{"formula": "Hf2LaNaO6", "sg": "I-42m", "case": "+2% biaxial strain in the (110) plane, other dimensions held", "xc": "PBE", "computed minimum direct band gap [eV]": 3.900}
{"formula": "CTaW", "sg": "P3m1", "case": "on the lattice of HfWC", "xc": "PBEsol", "elastic Debye temperature θD [K]": 413.8}
{"formula": "3C-silicon carbide", "sg": "F-43m", "xc": "PET-OMAD-S (machine-learned potential)", "total energy with respect to the P3m1 structure [meV per atom]": -2.08}
{"formula": "CN3Sc4", "sg": "Pm-3m", "xc": "PET-OMat-S (machine-learned potential)", "K0 [GPa]": 180}
{"formula": "BrClK2", "sg": "R-3m", "case": "+0.75% biaxial strain in the (0001) plane", "xc": "PBEsol", "a-axis length [Å]": 4.537, "c-axis lattice parameter [Å]": 21.94, "D_calc [g/cc]": 2.465, "average distance from each atom to its closest neighbor [Å]": 3.170, "shortest bond length from Br to its first coordination sphere [Å]": 3.246, "d_max from Br to its first coordination shell [Å]": 3.246}
{"formula": "NaCl-type indium phosphide", "xc": "rSCAN", "K0 [GPa]": 85, "experiment": "bulk modulus 130 GPa (NaCl, high-pressure phase, extrapolated to zero pressure, ADXD)"}
{"formula": "AlBiLiNbO6", "sg": "Pm", "xc": "PBEsol", "volume per atom [Å^3/atom]": 11.8}
{"formula": "sibirskite (BCaHO3)", "case": "+1% biaxial strain in the (001) plane", "xc": "PBE", "CBM effective mass [m_0]": 0.52}
{"formula": "IrSi2", "sg": "Fm-3m", "case": "-2.4% uniaxial strain along [001]", "xc": "AM05", "DOS within ~0.2 eV of EF [states/eV per atom]": 0.338, "mean Fermi speed [10⁵ m/s]": 8.128}
{"formula": "Hf3S2Se2Te2", "sg": "C2/m", "xc": "LDA", "E_f [eV/atom]": -1.27}
{"formula": "lead tetrafluoride (PbF4)", "sg": "I4/mmm", "xc": "PBE+D3(BJ)", "remark": "without LO-TO splitting", "highest Γ-point phonon frequency [cm-1]": 569}
{"formula": "Co3Nb2Ta", "sg": "P4/mmm", "case": "spins ferromagnetic", "xc": "LDA", "magnetization M [μ_B/atom]": 0.00}
{"formula": "AlAuIP", "sg": "R3m", "xc": "PBE", "DOS within ~0.2 eV of EF [states/eV per atom]": 0.323, "mean Fermi speed [10⁵ m/s]": 4.951}
{"formula": "PbSe4W", "sg": "P2/m", "xc": "rev-vdW-DF2", "volume per atom [Å^3/atom]": 24.6}
{"formula": "KLaSn2O6", "sg": "P4/mmm", "case": "-2% uniaxial strain along [001]", "xc": "PBEsol", "E(ε) − E(0) [meV per atom]": 4.626, "tension-positive uniaxial stress [GPa]": -5.640}
{"formula": "GeSi7", "sg": "C2/m", "case": "+1.5% biaxial strain in the (010) plane", "xc": "LDA", "computed band-gap energy [eV]": 0.35}
{"formula": "Tl2CO3", "sg": "C2/m", "case": "+1.5% biaxial strain in the (010) plane", "xc": "r2SCAN", "d_max from C to its first coordination shell [Å]": 1.304, "ε⊥ (normal to the (010) plane) [%]": -1.196}
{"formula": "Si8VW3", "sg": "P2/m", "xc": "PET-OMAD-S (machine-learned potential)", "E_f [eV/atom]": -0.47}
{"formula": "PbS2Sn", "sg": "P4/mmm", "case": "+1.5% shear strain between [110] and [001]", "xc": "PBEsol", "E(ε) − E(0) [meV per atom]": 0.330, "shear stress τ [GPa]": 0.287}
{"formula": "α-lithium nitride", "case": "+1% uniaxial strain along [0001], other dimensions held", "xc": "PBEsol", "remark": "doubtful", "εs": 10.9, "experiment": "unstrained Li3N (P6/mmm): static permittivity 10.5 (in the basal plane, infrared reflectivity)"}
{"formula": "As2Ga4InSb3", "sg": "R3m", "xc": "PBE+D3", "remark": "doubtful", "DOS within ~0.2 eV of EF [states/eV per atom]": 0.025}
{"formula": "WSe2", "sg": "P42/mnm", "xc": "PBEsol", "D_calc [g/cc]": 9.038, "average distance from each atom to its closest neighbor [Å]": 2.478, "a-axis length [Å]": 6.156, "c-axis lattice parameter [Å]": 3.314, "avg. NN distance at the Se site (3 neighbors) [Å]": 2.494, "experiment": "WSe2 (hexagonal, P63/mmc): density 9 g/cm³"}
{"formula": "AsGa4P2Sb", "sg": "Cm", "case": "+1.2% biaxial strain in the (001) plane", "xc": "GFN1-xTB (tight binding)", "volume per atom [Å^3/atom]": 24.6}
{"formula": "B1 rubidium fluoride", "xc": "PBE+D3(BJ)", "K0 [GPa]": 27, "experiment": "bulk modulus 26.2 GPa (NaCl structure, 298 K, adiabatic)"}